Simulation summary

- DyAuGe (space group P6₃mc, #186), (0001) surface plane: DFT-r2SCAN surface energy 1.29 J/m²
- YBi₂O₄Cl (space group P4/mmm, #123): DFT-r2SCAN density 7.52 g/cm³, energy above competing phases -78 meV/atom, cohesive energy 4.90 eV/atom
- BiInS₂ (space group P2₁/m, #11), (111) surface plane: DFT-r2SCAN surface energy 0.19 J/m²
- Sr₂NbMoO₆ (space group C2/m, #12): r2SCAN+U volume 13.1 Å³ per atom
- SrBi₃Fe₃TiO₁₂ (space group R3, #146): r2SCAN+U elongation of the equilibrium shape 1, flatness of the equilibrium shape 1.05
- ScIn₃Se₆ (space group R3, #146): DFT-r2SCAN formation energy -0.95 eV per atom
- Mg8Hg16Cd7SnS32 (space group I-42m): HSEsol formation energy -0.69 eV per atom
- MgGeP2 (space group I-42d), (110) surface: band alignment in G0W0 (on r2SCAN's bands) ionisation energy by G0W0 at the most stable face 6.17 eV
- MgCdS2 (space group P-4m2), Sb on S's site: the study of a defect (r2SCAN, against HSE06's band edges) defect's formation energy in mid-gap, under the growth that favours it 2.22 eV
- Sr2ErMoO6 (space group P21/c): r2SCAN+rVV10 density 6.54 g/cm³, energy above competing phases -2 meV/atom
- In₄As₃Se (space group I-42m, #121): r2SCAN+rVV10 volume 29.5 Å³ per atom
- TiTaSi (space group Fmmm, #69), (111) surface plane: RPBE (remark: on (111), O next to Ti, H to Ta and Ti) barrier to splitting adsorbed H2O in RPBE 0.31 eV, transition-state energy for splitting H2O in RPBE -0.435 eV, energy of H2O's fragments side by side in RPBE -1.98 eV
- Cu (space group Fm-3m), (311) surface: DFT-r2SCAN surface energy 1.84 J/m²; vs experimental value: Cu (Fm-3m): mean surface energy 1.78 J/m²
- BaSr₁₁Cu₁₂Sc₁₂Se₃₆ (space group Imm2, #44): DFT-HSE06 calculated band gap 1.53 eV
- Zr₃Sn₄Sb₂ (space group C2, #5), (001) surface plane, sites: 1: RPA, on RPBE's structures adsorption energy of F in the RPA -1.74 eV
- Zr₃C₂ (space group R-3m, #166), isolated Ca solute atom: DFT-r2SCAN heat of solution of Ca 1.78 eV, heat of solution of Ca at saturation 1.78 eV, change of volume by one atom of Ca 5.9 Å³
- Zn₃Al₂Se₆ (space group R3, #146): r2SCAN+rVV10, with faces that a learned potential relaxed and DFT didn't formation energy of a 5 nm particle, from slabs that a learned potential relaxed and DFT didn't -0.775 eV per atom
- Cd2ZnSe3 (space group Imm2): r2SCAN+rVV10, for its lowest face surface energy 0.48 J/m², ionisation energy of the face 5.94 eV
- LaSnO (space group P4/nmm): rev-vdW-DF2 magnetic moment 0.00 μB per atom
- manganese tetraboride (space group P2₁/c, #14), no spin: DFT-r2SCAN density 4.56 g/cm³, cohesive energy 5.82 eV/atom, states at Fermi level 0.018 per eV per atom; vs experimental value: MnB4 (C2/m): density 4.45 g/cm³ (X-ray density)
- Ba16CrGe16Si15 (space group R3): DFT-r2SCAN (remark: the magnetic order is undecided) largest atomic moment 3.60 μB, magnetisation 0.04 T, size of the spin polarisation at Fermi level 68 %, lead of parallel spins over the best other order 4 meV per magnetic atom
- Sr₄Ir₃O₁₀ (space group P2₁/c, #14): DFT-r2SCAN bulk modulus 115 GPa
- NaCuSe₂ (space group P2₁/c, #14), (10-2) surface plane: DFT-r2SCAN surface energy 0.25 J/m²
- Li2FeAlO4 (space group C2221), neutral O vacancy, O-rich: r2SCAN+U formation energy 5.50 eV
- CaMnSiO4 (space group Pnma): DFT-HSE06 calculated least direct gap 4.24 eV, density 3.46 g/cm³, energy above competing phases -20 meV/atom; vs experimental value: density 3.407 g/cm³ (glaucochroite (olivine), measured directly, natural mineral)
- bismuth tellurochloride (space group P6₃mc, #186): HSE06+D3 formation energy -0.64 eV per atom; vs experimental value: formation enthalpy -165.2 kJ/mol (298 K, from decomposition vapour pressure data)
- AlSb7(PO4)8 (space group Cm): G0W0 with spin-orbit coupling calculated band gap 5.96 eV
- TbPt₂Cu₃ (space group P6/mmm, #191), (0001) surface plane, sites: 2: RPA, on RPBE's structures adsorption energy of CO in the RPA -1.18 eV
- RbAu₃Se₂ (space group P-3m1, #164): DFT-r2SCAN bulk modulus 15 GPa
- SrTiSi3O9 (space group P-6c2), (10-12) surface: DFT-r2SCAN (remark: may be polar) surface energy 1.35 J/m²
- RbAlI₃ (space group P2₁/c, #14), (10-2) surface plane: r2SCAN+rVV10 surface energy 0.13 J/m²
- Sc₄Si₂N (space group Pbam, #55), (111) surface plane, slab: large: the study of adsorption in BEEF-vdW (on RPBE's structures) spread of the adsorption energy of O over BEEF-vdW's ensemble 0.47 eV